| Compound | Symmetry | System | Method | Remark | Result | measured |
|---|---|---|---|---|---|---|
| B2BrI5 | Pm | - | rVV10 | without LO-TO splitting | highest Γ-point phonon frequency 708 cm⁻¹ | - |
| Ag1 Al1 O2 | I-42d, #122 | - | LDA | - | calculated direct band gap 0.731 eV | - |
| Nb1 Ni1 Pt1 | C2/c, #15 | (001) plane strained biaxially by +1.5% | GGA-PBEsol | without LO-TO splitting | highest Γ-point phonon frequency 277 cm⁻¹ | - |
| cubic HgTe | F-43m, #216 | +1.5% biaxial strain in (110), no Poisson relaxation | r²SCAN | - | calculated VBM–CBM gap 0.00 eV | unstrained HgTe (zincblende, F-43m): band gap 0.0 eV (298 K, zero-gap, direct) |
| Ge2SSe3 | Cm | - | r2SCAN+D3(BJ) | - | min. optical phonon freq. at Γ (imag. as negative) 55.38 cm⁻¹ | - |
| As4 Hg2 Si1 Sn1 | I-4, #82 | - | PET-MAD-S 1.6 (machine-learned potential) | - | min. optical phonon freq. at Γ (imag. as negative) 32.36 cm⁻¹ | - |
| Pt2 Rh1 Zn1 | Pmm2, #25 | - | r²SCAN | - | density of electronic states g(E) within roughly 0.2 eV on either side of the Fermi level 1.181 states/eV per atom; mean carrier speed at the Fermi energy 2.669 10⁵ m/s; Drude plasma energy ħω_p averaged over directions 4.932 eV; product of resistivity and electron mean free path, averaged over directions 7.684 10⁻¹⁶ Ω m² | - |
| Al5 As2 Sb3 | Imm2, #44 | - | r²SCAN | doubtful: two programs disagree under PBEsol | electron band mass 0.37 mₑ | - |
| Cd2 Mg1 Sn1 | P4/mmm, #123 | - | HSE | - | average volume per atom 22.9 A^3/atom | - |
| Ba3 O1 S2 | P-3m1, #164 | +2.4% uniaxial deformation along [1-100] | MACE-MPA-0 (machine-learned potential) | - | strain energy E_s 1.858 meV atom⁻¹; uniaxial stress (tension positive) 0.810 GPa | - |
| Bi1 Br2 Ca4 P1 | P2/m, #10 | - | GGA-PBEsol | doubtful: two programs disagree under PBEsol | average high-frequency dielectric constant 7.101; long-wavelength index of refraction (isotropic average) 2.665 | - |
| As1 Nb4 O16 Sb3 | P1, #1 | - | GGA-PBEsol | without LO-TO splitting | highest Γ-point phonon frequency 881 cm⁻¹ | - |
| Ag2 Ga1 Se4 Y1 | I-4, #82 | - | r²SCAN | - | calculated VBM–CBM gap 1.65 eV | - |
| Na4KI5 | Immm | - | HSE | - | average volume per atom 36.5 A^3/atom | - |
| Ba1 S2 | I4/mcm, #140 | (001) plane strained biaxially by +1.5% | vdW-DF2 | - | calculated VBM–CBM gap 1.48 eV | Ba1 S2 (C2/c): band gap 2.72 eV (nanostructure, diffuse reflectance) |
| Ba3Mg3Pd3Zn2Cd | Cm | - | GGA-PBEsol | - | formation energy from the elements -0.40 eV per atom | - |